{"formula": "Sc3BSn", "sg": "Pm-3m", "xc": "PBEsol", "ρ [g/cc]": 4.497, "average nearest-neighbor distance [Å]": 2.493, "unit-cell edge length a [Å]": 4.604, "mean bond length between the Sn site and its 12 nearest neighbours [Å]": 3.256, "expt.": "a = 4.571 Å (diffraction)"}
{"formula": "B2 RuAl", "sg": "Pm-3m", "case": "+1.6% uniaxial strain along [001]", "xc": "PBEsol", "ρ [g/cc]": 8.020, "average nearest-neighbor distance [Å]": 2.583, "min. Al–1NN distance [Å]": 2.583, "maximum first-shell Al–neighbour separation r_max [Å]": 2.583, "average strain perpendicular to the loading direction [%]": -0.489, "expt.": "unstrained RuAl (CsCl type (B2), Pm-3m): density 7.87 g/cm³ (theoretical density)"}
{"formula": "MgCu2-type Al2Sr", "xc": "PBEsol", "ρ [g/cc]": 3.423, "average nearest-neighbor distance [Å]": 3.062, "unit-cell edge length a [Å]": 8.191, "mean bond length between the Sr site and its 16 nearest neighbours [Å]": 3.433, "expt.": "a = 8.325 Å; Al2Sr (orthorhombic, Imma): density 3.12 g/cm³"}
{"formula": "cobalt(II) telluride", "sg": "P63/mmc", "xc": "PBE", "ρ [g/cc]": 8.879, "average nearest-neighbor distance [Å]": 2.613, "unit-cell edge length a [Å]": 3.904, "c-axis length [Å]": 5.287, "mean bond length between the Co site and its 8 nearest neighbours [Å]": 2.620, "expt.": "density 8.77 g/cm³ (B8), a = 3.886, c = 5.36 Å (NiAs type)"}
{"formula": "Cd6SSe3Te2", "sg": "P3m1", "xc": "PBEsol", "ρ [g/cc]": 7.106, "average nearest-neighbor distance [Å]": 2.825, "unit-cell edge length a [Å]": 4.019, "c-axis length [Å]": 20.02, "mean distance between the Cd site and its first-shell neighbors [Å]": 2.866}
{"formula": "Pt3Sn2S2Se8", "sg": "P-3m1", "xc": "PBE+D3(BJ)", "ρ [g/cc]": 7.819, "average nearest-neighbor distance [Å]": 2.574, "unit-cell edge length a [Å]": 3.771, "c-axis length [Å]": 26.19, "mean bond length between the Sn site and its 6 nearest neighbours [Å]": 2.666}
{"formula": "TaReS2Te2", "sg": "P-6m2", "xc": "r2SCAN+D3(BJ)", "ρ [g/cc]": 8.990, "average nearest-neighbor distance [Å]": 2.584, "unit-cell edge length a [Å]": 3.397, "c-axis length [Å]": 12.69, "mean bond length between the Re site and its 6 nearest neighbours [Å]": 2.685}
{"formula": "antimony", "sg": "Fm-3m", "xc": "PBE", "ρ [g/cc]": 7.363, "average nearest-neighbor distance [Å]": 3.386, "unit-cell edge length a [Å]": 4.789, "mean bond length between the Sb site and its 12 nearest neighbours [Å]": 3.386, "expt.": "a = 4.61 Å (diffraction); Sb (grey, R-3m): density 6.69 g/cm³"}
{"formula": "GaLuO3", "sg": "R3", "xc": "PBEsol", "ρ [g/cc]": 8.184, "average nearest-neighbor distance [Å]": 2.013, "expt.": "GaLuO3 (phase not stated): density 8.8 g/cm³"}
{"formula": "cesium lithium yttrium chloride", "sg": "P4/mmm", "case": "ordered P4/mmm structure with 67% unlike-atom pairs", "xc": "r²SCAN", "ρ [g/cc]": 3.242, "average nearest-neighbor distance [Å]": 2.840, "expt.": "Cs2LiYCl6 (Fm-3m): density 3.31 g/cm³"}
{"formula": "FeCoNi6", "sg": "P4/mmm", "xc": "PBEsol", "ρ [g/cc]": 9.217, "average nearest-neighbor distance [Å]": 2.455, "unit-cell edge length a [Å]": 3.476, "c-axis length [Å]": 6.964, "mean bond length between the Fe site and its 12 nearest neighbours [Å]": 2.463}
{"formula": "InBAs2", "sg": "P3m1", "xc": "PBEsol", "ρ [g/cc]": 5.662, "average nearest-neighbor distance [Å]": 2.227, "unit-cell edge length a [Å]": 3.765, "c-axis length [Å]": 6.582, "mean distance between the As site and its first-shell neighbors [Å]": 2.210}
{"formula": "ordered PdIn1.25Ga0.75", "sg": "P-43m", "xc": "r²SCAN", "ρ [g/cc]": 8.279, "average nearest-neighbor distance [Å]": 2.681, "unit-cell edge length a [Å]": 6.236, "mean bond length between the Pd site and its 8 nearest neighbours [Å]": 2.701}
{"formula": "perovskite potassium nickel trifluoride", "case": "+1.6% (001) biaxial strain", "xc": "PBEsol", "remark": "doubtful", "ρ [g/cc]": 4.075, "average nearest-neighbor distance [Å]": 2.146, "min. K–1NN distance [Å]": 2.803, "maximum first-shell K–neighbour separation r_max [Å]": 2.840, "strain component in the direction normal to (001) [%]": -1.087, "expt.": "unstrained KNiF3 (cubic perovskite, Pm-3m): density 3.986 g/cm³ (298 K, X-ray density)"}
{"formula": "InAgAu2", "sg": "P-6m2", "xc": "PBEsol", "ρ [g/cc]": 12.15, "mean bond length between the In site and its 6 nearest neighbours [Å]": 2.803}
{"formula": "AlGaIn3N5", "sg": "Cm", "xc": "PBE", "ρ [g/cc]": 6.089, "average nearest-neighbor distance [Å]": 2.005, "unit-cell edge length a [Å]": 11.34, "b-axis lattice constant [Å]": 3.390, "c-axis length [Å]": 8.345, "β angle of the conventional unit cell [deg]": 119.6}
{"formula": "Heusler AlFe2Mn", "xc": "PBEsol", "remark": "not the ground state", "ρ [g/cc]": 7.320, "average nearest-neighbor distance [Å]": 2.425, "unit-cell edge length a [Å]": 5.601, "mean bond length between the Mn site and its 8 nearest neighbours [Å]": 2.425, "expt.": "a = 5.836 Å (experiment)"}
{"formula": "Al2FeBi3O9", "sg": "P4/mmm", "xc": "PBE", "ρ [g/cc]": 8.807, "average nearest-neighbor distance [Å]": 2.056, "unit-cell edge length a [Å]": 3.800, "c-axis length [Å]": 11.50, "mean bond length between the Bi site and its 12 nearest neighbours [Å]": 2.695}
{"formula": "In2NP", "sg": "P3m1", "xc": "PBE", "ρ [g/cc]": 5.423, "average nearest-neighbor distance [Å]": 2.298, "unit-cell edge length a [Å]": 3.880, "c-axis length [Å]": 6.451, "mean distance between the In site and its first-shell neighbors [Å]": 2.286}
{"formula": "TbAs", "sg": "Fm-3m", "case": "-0.75% biaxial strain in the (001) plane", "xc": "PBEsol", "ρ [g/cc]": 8.249, "average nearest-neighbor distance [Å]": 2.858, "min. Tb–1NN distance [Å]": 2.858, "maximum first-shell Tb–neighbour separation r_max [Å]": 2.882, "strain component in the direction normal to (001) [%]": 0.093}
{"formula": "cubic STO", "xc": "PBE", "ρ [g/cc]": 4.977, "average nearest-neighbor distance [Å]": 2.134, "unit-cell edge length a [Å]": 3.941, "mean bond length between the Sr site and its 12 nearest neighbours [Å]": 2.787, "expt.": "density 5.117 g/cm³ (single crystal), a = 3.905 Å (cubic perovskite, bulk)"}
{"formula": "In3ScGa2N6", "sg": "C2", "xc": "r²SCAN", "ρ [g/cc]": 7.401, "average nearest-neighbor distance [Å]": 2.185, "unit-cell edge length a [Å]": 5.538, "b-axis lattice constant [Å]": 9.554, "c-axis length [Å]": 5.540, "β angle of the conventional unit cell [deg]": 110.3}
{"formula": "Na2H2AsCl", "sg": "Pm", "xc": "PBE", "ρ [g/cc]": 2.132, "average nearest-neighbor distance [Å]": 2.156, "unit-cell edge length a [Å]": 4.075, "b-axis lattice constant [Å]": 3.766, "c-axis length [Å]": 8.041, "β angle of the conventional unit cell [deg]": 91.52}
{"formula": "NaCl-type indium(III) arsenide", "xc": "PBEsol", "ρ [g/cc]": 6.976, "average nearest-neighbor distance [Å]": 2.827, "unit-cell edge length a [Å]": 5.653, "mean bond length between the As site and its 6 nearest neighbours [Å]": 2.827, "expt.": "InAs (sphalerite, F-43m): density 5.66 g/cm³"}